Within hybrid DFT (HSE06), Tl3VO4 (space group Imm2) is found to have a theoretical least direct gap of 3.41 eV.
Within hybrid DFT (HSE06), hexagonal indium monotelluride (space group P63/mmc) is found to have a theoretical least direct gap of 1.08 eV. When InTe (P63/mmc) is measured, the band gap is 2.1 eV (film, 1 layer, scanning tunnelling spectroscopy).
Within hybrid DFT (HSE06), scheelite holmium chromate (remark: 4f levels left out) is found to have a theoretical least direct gap of 1.89 eV.
monoclinic tritin octafluoride (space group P21/c) was studied in hybrid DFT (HSE06), where its theoretical least direct gap equals 4.59 eV.
Within hybrid DFT (HSE06), tetragonal HgSe4SnTl2 (space group I-42m) is found to have a theoretical least direct gap of 1.14 eV. In the lab, HgSe4SnTl2 (I-42m) shows a band gap of 1.26 eV.
Na2AlBS4 (space group I-4) was studied in hybrid DFT (HSE06), where its theoretical least direct gap equals 4.86 eV.
monoclinic AlLiSSe (space group Cc) was studied in hybrid DFT (HSE06), where its theoretical least direct gap equals 4.19 eV, its density equals 2.80 g/cm³ and its energy above competing phases equals 6 meV/atom.
Within hybrid DFT (HSE06), orthorhombic N2SeTi2 (space group Immm) is found to have a theoretical least direct gap of 0.65 eV.
Within HSE06+D3, tetragonal Cl4H8N2Pd (space group P422) is found to have a theoretical least direct gap of 3.27 eV, a density of 2.23 g/cm³ and an energy above competing phases of -14 meV/atom. Experiment gives Cl4H8N2Pd (phase not stated) a density of 2.17 g/cm³ (298 K, tetragonal).
cubic BaHPPt (space group P213) was studied in hybrid DFT (HSE06), where its theoretical least direct gap equals 1.32 eV.
rhombohedral boron suboxide (space group R-3m) was studied in DFT (r2SCAN), where its theoretical least direct gap equals 2.13 eV.
Within r²SCAN+rVV10, orthorhombic Rb2SSe2 (space group Cmc21) is found to have a theoretical least direct gap of 1.33 eV.
Within hybrid DFT (HSE06), monoclinic AsBrO (space group P21) is found to have a theoretical least direct gap of 2.82 eV.
monoclinic Ag2RbSc3Te6 (space group C2/m) was studied in hybrid DFT (HSE06), where its theoretical least direct gap equals 1.32 eV.
Within HSE06+D3, tetragonal Br2Cd2S (space group I-4m2) is found to have a theoretical least direct gap of 3.05 eV and a density of 4.76 g/cm³.
rhombohedral NaNb2O6Rb (space group R3m) was studied in hybrid DFT (HSE06), where its theoretical least direct gap equals 3.83 eV.